Simulation summary

Q: What does PET-OMAD-S (machine-learned potential) give for MoSi4C5 [P3m1] (+1.6% uniaxial strain along [11-20])?
A: The mean atomic volume is 10.9 A^3/atom.

Q: What does PW91 give for rock-salt GeSe [Fm-3m]?
A: The K<sub>0</sub> is 59 GPa.
In the lab, GeSe (Pnma) shows a bulk modulus of 37.9 GPa.

Task: estimate the DFT (PBE) result for rhombohedral LiGaF<sub>4</sub> [R-3m].
Answer: effective mass of electrons 0.59 m₀

Q: What does SevenNet-l3i5 (machine-learned potential) give for Ta2TiRuO8 [P2/m]?
A: The softest optical mode frequency at q = 0 (negative if unstable) is 59.97 cm^-1.

Task: estimate the LDA+U result for PbTaSbO6 [F-43m].
Answer: mean atomic volume 13.4 A^3/atom

Q: What does DFT (PBE) give for a sheet of NbWS2Se2 (-0.8% biaxial strain in its plane)?
A: The average nearest-neighbor distance ⟨d<sub>NN</sub>⟩ is 2.469 Å, the height difference Δz between the highest and lowest atoms is 3.276 Å, the shortest center-to-vertex distance in the Se coordination polyhedron is 2.553 Å and the maximum distance from Se to its first-shell neighbors is 2.607 Å.

Q: What does DFT (PBEsol) give for rhombohedral AgLi<sub>7</sub>O<sub>4</sub> [R-3m]?
A: The orientationally averaged effective hole mass (harmonic average) is 2.078 m₀.

Task: estimate the HSE06 hybrid DFT result for rhombohedral ordered Sc<sub>0.6</sub>In<sub>0.4</sub>N [R-3m] (-1.5% biaxial strain in the (0001) plane).
Answer: calculated direct gap E<sub>g</sub>,dir 2.984 eV

Task: estimate the DFT (PBE) result for Li8MgMn3Ni4 [P-43m].
Answer: mean atomic volume 13.3 A^3/atom

Task: estimate the DFT (PBEsol) result for Ta3Al3C5 [P63/mmc] (+1% uniaxial strain along [1-100]).
Answer: DOS within ~0.4 eV of E<sub>F</sub> 0.262 states/eV per atom, E(ε) − E(0) 1.039 meV per atom and applied uniaxial stress (σ > 0 for tension) 3.632 GPa

Task: estimate the WC result for TiCr2Ge6 [C222].
Answer: magnetic moment per atom 0.19 Bohr magnetons per atom

Task: estimate the DFT-LDA result for rhombohedral Sb<sub>2</sub>Ga<sub>3</sub>N<sub>5</sub> [R3m].
Answer: DOS within ~0.2 eV of E<sub>F</sub> 0.179 states/eV per atom

Q: What does DFT-LDA give for hexagonal Zr<sub>6</sub>FeTe<sub>2</sub> [P-62m] (+0.75% shear strain between [0001] and [11-20])?
A: The calculated bandgap is 0.00 eV.

Q: What does PBE+D3 give for rhombohedral InB<sub>2</sub>P<sub>3</sub> [R3] (-1% biaxial strain in the (11-20) plane)?
A: The orientationally averaged effective hole mass (harmonic average) is 0.346 m₀.

Q: What does DFT (PBE) give for cubic IrSi [P2<sub>1</sub>3] (on the lattice of CoSi)?
A: The average nearest-neighbor distance ⟨d<sub>NN</sub>⟩ is 2.338 Å and the average distance from the Ir site to its 13 nearest neighbors is 2.552 Å.

Task: estimate the HSE06@PBE result for trigonal GeSi<sub>5</sub> [P3m1] (+2% biaxial strain in the (0001) plane, other dimensions held).
Answer: calculated direct gap E<sub>g</sub>,dir 1.030 eV

Q: What does DFT (PBEsol) give for a sheet of BiSb3S6?
A: The calculated direct gap E<sub>g</sub>,dir is 1.031 eV.

Task: estimate the HSE03 result for orthorhombic ordered Sc<sub>0.8</sub>Ga<sub>0.2</sub>N [Immm] (on the lattice of Sc4InN5).
Answer: calculated bandgap 1.32 eV

Task: estimate the PBE0 result for trigonal BaCd<sub>2</sub>CSe [P3m1].
Answer: calculated direct gap E<sub>g</sub>,dir 1.228 eV

Task: estimate the GW (G₀W₀@PBEsol) result for cubic SrSnO<sub>3</sub> [Pm-3m].
Answer: calculated bandgap 2.44 eV
When SrSnO3 (perovskite, Pnma) is measured, the optical gap is 4.06 eV.

Q: What does r2SCAN meta-GGA give for tetragonal Mg<sub>2</sub>Co<sub>3</sub>Pd<sub>3</sub>C<sub>2</sub> [P-4m2] (remark: doubtful: a missing or small moment may come from starting with too little spin, or none)?
A: The mean atomic volume is 12.3 A^3/atom.

Task: estimate the r2SCAN meta-GGA result for orthorhombic ordered Nb<sub>0.5</sub>Ta<sub>0.5</sub>Si [Immm] (remark: doubtful: it includes the strain energy of another functional's geometry).
Answer: enthalpy of formation -0.27 eV atom⁻¹

Task: estimate the DFT (PBEsol) result for orthorhombic TiMoCo<sub>4</sub> [Pmma].
Answer: DOS within ~0.4 eV of E<sub>F</sub> 1.535 states/eV per atom, spin polarization P close to the Fermi level -10.28 % and highest spin moment of any atom 0.384 μ_B

Task: estimate the DFT (PBEsol) result for tetragonal NaBiSSe [I4<sub>1</sub>md] (-0.5% biaxial strain in the (110) plane) (remark: doubtful: the k-points may have missed a band edge, or a crossing of bands).
Answer: effective mass of electrons 0.13 m₀